formula; symmetry; experimental value; functional; result
Cs2Mg2CuAgSe4; C2/m; -; DFT-LDA; formation energy -0.95 eV/atom
orthorhombic B2NiPd; Pmn21; -; GGA-PBEsol; elastic Debye temperature 496.2 K
C49 HfSi2; Cmcm; -; HSE; lowest optical phonon at the zone centre (negative if imaginary) 110.8 cm⁻¹
Ge3N4; I-43d; Ge3N4 (Fd-3m): refractive index = 2.4 (Brillouin scattering combined with laser ultrasonics); HSE06+BSE; refractive index at 589 nm with excitons 2.312